First-principles data

Task: estimate the r²SCAN+U result for rhombohedral Fe4F13 (space group R3, rhombohedral).
Answer: formation energy -2.44 eV per atom

Task: estimate the r2SCAN meta-GGA result for cubic Os4Co3KO12 (space group Im-3, cubic).
Answer: net magnetic moment 0.00 μB per atom

Q: What does r2SCAN meta-GGA give for tetragonal CoGeS3 (space group I41/amd, tetragonal)?
A: The volume is 22.1 Å³ per atom.

In the lab, CoF2 (P42/mnm) shows a volume of 11.68 Å³/atom (diffraction).
Q: What does r²SCAN+U give for orthorhombic cobalt(II) fluoride (space group Pbcn, orthorhombic)?
A: The volume is 11.6 Å³ per atom.

Q: What does r²SCAN+rVV10 give for rhombohedral AlCd2AsS2 (space group R3m, rhombohedral)?
A: The theoretical band gap is 1.56 eV.

Q: What does r²SCANh give for tetragonal TaLaNaRbO5 (space group P4/nmm, tetragonal)?
A: The formation energy is -3.01 eV per atom.

Task: estimate the r2SCAN meta-GGA result for the (113) surface of tetragonal NiCo3U4 (space group P-4m2, tetragonal).
Answer: surface energy 2.14 J/m²

Q: What does r2SCAN meta-GGA give for monoclinic In2Mg3N4 (space group P21/c, monoclinic) (nonmagnetic calculation)?
A: The formation energy is -0.47 eV per atom.